Computed values

Crystal  Space group  Theory  Remark  Average volume per atom [Å3/atom]  measured
BrCuTe2  P21/c  PET-OMAD-S+D3(BJ) (machine-learned potential)  doubtful: it relaxed to a cell whose proportions differ from the given one's by over 8%  24.6  volume 28.44 Å³/atom (diffraction)
CuGaO2  P3m1  PBEsol  -  11.9  CuGaO2 (R-3m): volume 11.32 Å³/atom (diffraction)